DFT results

Formula; Symmetry; Case; Method; Remark; Result; expt.
hcp Cu; -; +1.5% biaxial strain in the (0001) plane; DFT (PBEsol); -; average volume per atom 11.6 Å^3/atom; unstrained Cu (Fm-3m): volume 11.81 Å³/atom (diffraction)
AgSe; I4/m; +1.2% uniaxial strain along [001]; DFT (r2SCAN); -; "unit-cell parameter a 8.684 angstrom; c-axis length 5.292 angstrom; D_calc 6.220 g cm⁻³; mean nearest-neighbour distance 2.546 angstrom; shortest Ag–neighbor distance in the first coordination shell 2.546 angstrom; distance from Ag to its farthest first-shell neighbor 2.692 angstrom"; -
VMo4Sn; Cmmm; at 3 GPa; PET-OMat-S (machine-learned potential); -; average volume per atom 15.9 Å^3/atom; -
Ba2FePbO6; Fm-3m; at 6 GPa; DFT (r2SCAN); not the ground state; magnetization M 0.40 μ_B/atom; -
Ba2FeIr4Ge3; P-4m2; -; DFT (PBEsol); -; formation energy -0.38 eV per atom; -
SnPo; F-43m; -; DFT (r2SCAN); -; average volume per atom 48.4 Å^3/atom; -
BaPbHgO2Br2; Cm; -; hybrid DFT (HSE06); -; elastic-constant Debye temperature TD 159.3 K; -
KNbO3; Pm-3m; +1% uniaxial strain along [001], other dimensions held; DFT (LDA); -; "strain energy per atom 1.691 meV atom⁻¹; stress along the uniaxial loading direction (positive for tension) 4.303 GPa"; -
NbMoC2; P-6; -; DFT (r2SCAN); -; average volume per atom 10.9 Å^3/atom; -
CdHgZn2Te4; Cm; +0.5% biaxial strain in the (001) plane; DFT (PBEsol); -; "strain energy per atom 0.176 meV atom⁻¹; avg. in-plane stress (+ = tension) 0.298 GPa"; -
Sn5SSe3Te; I4mm; -; DFT (PBEsol); -; average volume per atom 27.0 Å^3/atom; -
VMo2PtS8; P2/m; on the lattice of VMo2PtSe8; rev-vdW-DF2; -; magnetization M 0.09 μ_B/atom; -
TaNiGa; P-62m; +1% biaxial strain in the (0001) plane; DFT (r2SCAN); -; "N(E) within ~0.2 eV of EF 0.447 states/eV per atom; strain energy per atom 1.999 meV atom⁻¹; avg. in-plane stress (+ = tension) 2.206 GPa"; -
Ni2CuIn5; Imm2; -; DFT (r2SCAN); -; formation energy 0.00 eV per atom; -
CsKReBr6; F-43m; -; DFT (PBEsol); not the ground state; "D_calc 4.818 g cm⁻³; mean nearest-neighbour distance 2.772 angstrom; unit-cell parameter a 10.49 angstrom; Re-site bond length averaged over the 6 nearest neighbours 2.504 angstrom"; -
Hf2ZrSe4Te2; Cm; at 8 GPa; r2SCAN+rVV10; -; N(E) within ~0.2 eV of EF 0.176 states/eV per atom; -